Computed values

Within r2SCAN, LaZrNi2As2 in P-3m1 is found to have a mean atomic volume of 18.2 A^3/atom.

orthorhombic BiF₂O₄Rb₅ in Amm2 was studied in r²SCAN+rVV10, where its mean atomic volume equals 22.9 A^3/atom.

Within r²SCAN+rVV10, BaMgSe2 in Cmcm is found to have a mean atomic volume of 29.4 A^3/atom.

monoclinic cerium tungsten oxide Ce₂W₃O₁₂ in C2/c was studied in r²SCAN+U, where its mean atomic volume equals 14.9 A^3/atom. When it is measured, the volume is 14.71 Å³/atom (diffraction).